## DyPtPb (F4̄3m), on the lattice of DyAuPb
PBEsol+SOC results
average DOS within approximately ±0.2 eV of the Fermi level: 3.153 states/eV per atom
highest spin moment of any atom: 4.597 μ_B
highest atom-resolved orbital moment mL in absolute value: 3.244 μ_B

## Cs₃AuGe₄ (Pmmn), +2.4% biaxial strain in the (001) plane
r2SCAN results
longest Ge bond length in the first coordination shell: 2.740 Å
ε⊥ (normal to the (001) plane): -0.554 %

## KHI2 (R-3m)
BEEF-vdW results
volume per atom: 47.7 Å^3/atom

## C₁₀H₈BrAs₃O₂ (P2₁/m)
rVV10 results
hole effective mass mh* harmonically averaged over directions: 1.316 mₑ

## In₅AlP₄Sb₂ (P3m1)
MS1 results
volume per atom: 27.8 Å^3/atom

## CuZnHgBS4 (I-4)
PET-OMAD-S (machine-learned potential) results
remark: without LO-TO splitting
ω_max(Γ): 639 cm-1

## WCo₃ (P6̄m2)
EAM (force field) results
volume per atom: 12.9 Å^3/atom
experimental value: WCo3 (P63/mmc): volume 11.69 Å³/atom (diffraction)

## MgCdO₂ (Pmmn)
r2SCAN results
hole effective mass mh* harmonically averaged over directions: 1.286 mₑ

## TaNi (Pm3̄m), on the lattice of TaCu
PBEsol+DMFT results
largest screened d-shell local moment in the paramagnetic phase: 0.148 μ_B
largest equal-time local magnetic moment of any d shell: 1.064 μ_B
quasiparticle mass enhancement: 1.216

## 1T-HfS₂
optB88-vdW results
average electron effective mass: 0.61 mₑ

## Zr₂S₂SeTe (Cm), at 1 GPa
r2SCAN+D3(BJ) results
average DOS within approximately ±0.2 eV of the Fermi level: 0.081 states/eV per atom

## W3Ti2Si2C7 (R3m)
r2SCAN results
lattice parameter a: 3.198 Å
c-axis lattice parameter: 58.00 Å
ρ: 7.636 g/cm^3
⟨dNN⟩: 1.967 Å
shortest Ti–neighbor distance in the first coordination shell: 1.977 Å
longest Ti bond length in the first coordination shell: 2.150 Å